First-principles data

[r²SCAN] MgVRu2 (P4/mmm): G = 88.4 GPa, Young's modulus of elasticity = 228 GPa, ν = 0.29, density = 8.18 g/cc, bulk modulus under hydrostatic loading = 176 GPa, Ranganathan–Ostoja-Starzewski anisotropy index = 0.20
[r²SCAN] MnPt7Si2 (I4/mmm): G = 77.8 GPa, Young's modulus of elasticity = 209 GPa, ν = 0.34, density = 16 g/cc, bulk modulus under hydrostatic loading = 223 GPa, Ranganathan–Ostoja-Starzewski anisotropy index = 0.40
[r²SCAN] TiPt9Cu2 (#123): G = 83.4 GPa, Young's modulus of elasticity = 225 GPa, ν = 0.35, density = 18.3 g/cc, bulk modulus under hydrostatic loading = 247 GPa, Ranganathan–Ostoja-Starzewski anisotropy index = 0.32
[r²SCAN] Sc2SiSe (#123): G = 50.4 GPa, Young's modulus of elasticity = 126 GPa, ν = 0.25, density = 4.01 g/cc, bulk modulus under hydrostatic loading = 85.5 GPa, Ranganathan–Ostoja-Starzewski anisotropy index = 1.1
[r²SCAN+rVV10] Pd3P2S8 (P-3m1): G = 10.7 GPa, Young's modulus of elasticity = 27.1 GPa, ν = 0.26, density = 3.57 g/cc, bulk modulus under hydrostatic loading = 18.8 GPa, Ranganathan–Ostoja-Starzewski anisotropy index = 0.62 [measured: bulk modulus 17 GPa (powder, synchrotron XRD in a diamond anvil cell)]
[r²SCAN+rVV10] laurionite-type Ba(OH)I: G = 12.0 GPa, Young's modulus of elasticity = 31.0 GPa, ν = 0.29, density = 4.75 g/cc, bulk modulus under hydrostatic loading = 24.4 GPa, Ranganathan–Ostoja-Starzewski anisotropy index = 0.34
[r²SCAN+U] RbCoF3 (#63): G = 30.5 GPa, Young's modulus of elasticity = 79.0 GPa, ν = 0.30, density = 4.58 g/cc, bulk modulus under hydrostatic loading = 64.5 GPa, Ranganathan–Ostoja-Starzewski anisotropy index = 0.02 [measured: RbCoF3 (cubic perovskite, Pm-3m): shear modulus 39.68 GPa (295 K, Hill average of single-crystal elastic constants, ultrasonic pulse), Poisson's ratio 0.287 (295 K, Hill average of single-crystal elastic constants, ultrasonic pulse); RbCoF3 (perovskite (cubic), Pm-3m): bulk modulus 80.13 GPa (295 K, adiabatic, ultrasonic pulse); RbCoF3 (perovskite, Pm-3m): density 4.76 g/cm³]
[r²SCAN] BaCuIn2 (Cmcm): G = 22.9 GPa, Young's modulus of elasticity = 58.3 GPa, ν = 0.27, density = 6.56 g/cc, bulk modulus under hydrostatic loading = 42.5 GPa, Ranganathan–Ostoja-Starzewski anisotropy index = 0.51
[r²SCAN+rVV10] La4BiAsSe2 (#10): G = 37.6 GPa, Young's modulus of elasticity = 95.2 GPa, ν = 0.26, density = 6.79 g/cc, bulk modulus under hydrostatic loading = 67.5 GPa, Ranganathan–Ostoja-Starzewski anisotropy index = 1.7
[r²SCAN] TiPtAu (#129): G = 62.5 GPa, Young's modulus of elasticity = 169 GPa, ν = 0.35, density = 15 g/cc, bulk modulus under hydrostatic loading = 191 GPa, Ranganathan–Ostoja-Starzewski anisotropy index = 2.4
[r²SCAN+rVV10] NiCrSe4 (C2/m): G = 15.9 GPa, Young's modulus of elasticity = 43.0 GPa, ν = 0.35, density = 6.04 g/cc, bulk modulus under hydrostatic loading = 41.1 GPa, Ranganathan–Ostoja-Starzewski anisotropy index = 3.4
[r²SCAN] Li8TaO6 (P-1): G = 64.9 GPa, Young's modulus of elasticity = 162 GPa, ν = 0.25, density = 4.27 g/cc, bulk modulus under hydrostatic loading = 106 GPa, Ranganathan–Ostoja-Starzewski anisotropy index = 0.55
[r²SCAN] Y2Ir2Ga (C2/c): G = 38.8 GPa, Young's modulus of elasticity = 105 GPa, ν = 0.36, density = 10.4 g/cc, bulk modulus under hydrostatic loading = 121 GPa, Ranganathan–Ostoja-Starzewski anisotropy index = 0.42
[r²SCAN] Ba10Al3Ge7 (#193): G = 18.4 GPa, Young's modulus of elasticity = 46.2 GPa, ν = 0.26, density = 4.72 g/cc, bulk modulus under hydrostatic loading = 31.3 GPa, Ranganathan–Ostoja-Starzewski anisotropy index = 0.15 [measured: density 4.77 g/cm³ (direct density measurement)]
[r²SCAN+U] Rb2MnU3O11 (#167): G = 43.9 GPa, Young's modulus of elasticity = 116 GPa, ν = 0.32, density = 7.24 g/cc, bulk modulus under hydrostatic loading = 101 GPa, Ranganathan–Ostoja-Starzewski anisotropy index = 0.39
[r²SCAN] NbFeSi (#62): G = 106 GPa, Young's modulus of elasticity = 267 GPa, ν = 0.26, density = 7.06 g/cc, bulk modulus under hydrostatic loading = 182 GPa, Ranganathan–Ostoja-Starzewski anisotropy index = 0.59